Calculated properties

DFT (PBEsol) run on Cr5B3 (space group I4/mcm), -2.4% uniaxial strain parallel to [001] finished: theoretical band gap = 0.0 eV; vs lab value: unstrained Cr5B3 (I4/mcm): band gap 0 eV (metallic, no gap)
DFT (PBEsol) run on Cu2CoSn (space group Fm-3m), at 2 GPa finished: net magnetic moment = 0.2 μB/atom
PBE+D3(BJ) run on Sc2SSeTe (space group R3m) finished: formation energy = -1.6 eV/atom
DFT (LDA) run on ZnSnO2 (space group P4mm) (remark: doubtful) finished: mean electron effective mass = 0.33 m_e
DFT (PBE) run on CoAg (space group Fdd2) finished: density of states within about 0.4 eV of the Fermi level = 1.064 states/eV per atom, spin polarisation near the Fermi level = -69.66 %, largest spin moment on one atom = 1.757 μB, energy relative to the P-6m2 order = -20.25 meV/atom
PET-MAD-S 1.6 (machine-learned potential) run on CaPbF4 (space group P4/mmm) finished: formation energy = -3.4 eV/atom
DFT (r2SCAN) run on L21-TiNi2Al finished: density of states within about 0.2 eV of the Fermi level = 0.811 states/eV per atom, mean Fermi velocity = 3.259 10⁵ m/s
DFT (r2SCAN) run on InGaAl2Sb4 (space group P-4m2) finished: bulk modulus = 52 GPa
DFT (PBEsol) run on EuIn2Si2 (space group P4mm), -2.4% uniaxial strain parallel to [001] finished: largest spin moment on one atom = 6.550 μB, energy relative to the unstrained cell = 3.088 meV/atom, uniaxial stress, positive in tension = -1.332 GPa
hybrid DFT (HSE06) run on 2H beta-gallium monoselenide, under biaxial strain of -2.4% in the (0001) plane finished: theoretical smallest direct gap = 2.329 eV; vs lab value: unstrained GaSe (P63/mmc): smallest direct gap 1.97 eV (powder, diffuse reflectance)
DFT (PBEsol) run on Li3MoBr6 (space group Fm-3m), P = 15 GPa finished: volume = 20 Å³/atom
PET-OMat-S (machine-learned potential) run on Si2CO6 (space group C2) finished: volume = 11 Å³/atom
rSCAN run on CoNiAl2 (space group P4/mmm) finished: volume = 11 Å³/atom
DFT (r2SCAN) run on hexagonal tungsten silicide, under biaxial strain of +1% in the (11-20) plane finished: strain normal to the (11-20) plane = -0.491 %
DFT (PBE) run on t-tellurium (remark: doubtful: the gap is so narrow that the bands may be inverted) finished: hole mass (harmonic mean over directions) = 0.107 m_e; vs lab value: hole mass 0.19 m_e (density-of-states)
SCAN run on Ti2GeSi3 (space group Aem2) (remark: doubtful: it includes the strain energy of another functional's geometry) finished: formation energy = -0.3 eV/atom
DFT (LDA) run on gamma'-molybdenum monocarbide finished: density of states within about 0.2 eV of the Fermi level = 0.354 states/eV per atom
DFT (LDA) run on tungsten digermanide (WGe2) (space group P6222) finished: volume = 15 Å³/atom
DFT (LDA) run on titanium(III) nitride (TiN), under biaxial strain of +3.6% in the (001) plane finished: density of states within about 0.2 eV of the Fermi level = 0.426 states/eV per atom, mean Fermi velocity = 6.996 10⁵ m/s, energy relative to the unstrained cell = 48.48 meV/atom, mean in-plane stress, positive in tension = 21.86 GPa
DFT (LDA) run on GeSiO4 (space group P21), under biaxial strain of +1% in the (001) plane finished: longest distance from O to its first shell of neighbours = 1.744 Å, strain normal to the (001) plane = -0.112 %
PBE+U run on VIr2O6 (space group P42/mnm) finished: lattice constant a = 4.543 Å, lattice constant c = 9.409 Å
DFT (PBE) run on HfWN2 (space group P-6m2) finished: density = 14.58 g/cm³, mean distance to the nearest neighbour = 2.211 Å, lattice constant a = 2.947 Å, lattice constant c = 5.908 Å, mean distance from the Hf site to its 6 nearest neighbours = 2.346 Å
DFT (PBE) run on In6Ga2Te7S (space group Amm2) finished: formation energy = -0.3 eV/atom
PBE+D3(BJ) run on Ga2SeS, two-dimensional (2D) nanosheet, uniaxial Δa/a0 = +1%, with a the shortest lattice vector finished: energy relative to the unstrained cell = 0.727 meV/atom, uniaxial stress, positive in tension = 0.770 N/m
PBE0@PBE run on InSe, sheet, +2% biaxial strain in its plane finished: ionization energy = 6.7 eV
DFT (LDA) run on Fe3AlH (space group Pm-3m), under uniaxial strain of -2.4% in the [110] direction, other dimensions fixed finished: net magnetic moment = 1.1 μB/atom
PET-OMat-S (machine-learned potential) run on GaRu2Al (space group Fm-3m) (remark: without LO-TO splitting) finished: highest zone-center phonon frequency = 303 cm-1
DFT (PBEsol) run on hcp elemental tantalum (space group P63/mmc) (remark: without LO-TO splitting) finished: highest zone-center phonon frequency = 192 cm-1
GFN1-xTB (tight binding) run on Si2GeSn (space group Cm) finished: volume = 25 Å³/atom
DFT (LDA) run on CdZnS2 (space group P-4m2), -1% uniaxial strain along [110] (remark: without LO-TO splitting) finished: highest zone-center phonon frequency = 318 cm-1
GW (G0W0 from PBE) run on indium monophosphide (InP) finished: theoretical band gap = 0.9 eV; vs lab value: band gap 1.34 eV (zincblende, 300 K, direct)
DFT (r2SCAN) run on palladium (Pd) finished: bulk modulus = 184 GPa; vs lab value: bulk modulus 189 GPa (fcc)